DFT results

fluorite-type cobalt disilicide in Fm-3m, no. 225 by HSE06 hybrid DFT => formation energy -0.28 eV/atom [observed: formation enthalpy -24.6 kcal/mol (298 K)]
rhombohedral indium hydroxide in R-3, no. 148 by DFT-LDA => formation energy -1.55 eV/atom [observed: In(OH)3 (Im-3): formation enthalpy -895 kJ/mol (298 K)]
wolframite InTaO4 in P2/c by r2SCAN, corrected for spin-orbit coupling => formation energy -2.63 eV/atom
Mg4Nb2O9 in P-3c1 by B3LYP => formation energy -3.05 eV/atom [observed: formation enthalpy -4424 kJ/mol, or -3.057 eV/atom (powder, DSC heat of reaction of MgO with Nb2O5)]
Sb2O5 in C2/c by r2SCAN, corrected for spin-orbit coupling => formation energy -1.40 eV/atom [observed: formation enthalpy -234 kcal/mol (298 K)]
monoclinic AsS2Tl in P2_1/c, no. 14 by PBE+D3 (remark: D3 may have made this false) => formation energy -0.28 eV/atom
orthorhombic CdEuGeS4 in Ama2, no. 40 by GGA-PBE => formation energy -0.96 eV/atom
TiBr4 in Pa-3 by r2SCAN meta-GGA => formation energy -1.38 eV/atom [observed: formation enthalpy -616.5 kJ/mol (powder, 298.15 K, calorimetry of the direct reaction of titanium with bromine)]